DFT results

formula & space group & system & method & remark & result & measured \\
\hline
Al4NbHf & F-43m & - & r²SCAN & - & formation enthalpy -0.44 eV atom⁻¹ & - \\
SnHfO3 & R3m & - & PBEsol & - & atomic volume 14.1 Å3/atom & - \\
half-Heusler BiCoHf & - & - & LDA & - & compression modulus 150 GPa & - \\
CuTlTe & P4/nmm & - & r²SCAN+rVV10 & - & atomic volume 25.7 Å3/atom & - \\
Sr3SnO4 & Amm2 & - & LDA & - & atomic volume 16.2 Å3/atom & - \\
AuCd-type IrMo & - & - & r²SCAN+SOC & - & atomic volume 14.7 Å3/atom & volume = 14.64 Å³/atom (diffraction) \\
Ca2N2S & C2/c & uniaxially strained by -0.8% along [010] & r²SCAN & - & N(E) within ~0.2 eV of EF 0.458 states/eV per atom; strain energy per atom 0.219 meV per atom; uniaxial stress (tension positive) -0.561 GPa & - \\
RhFeSrP2 & I-4m2 & - & HSE06 & without LO-TO splitting & highest-frequency Γ mode without LO–TO splitting 412 cm^-1 & - \\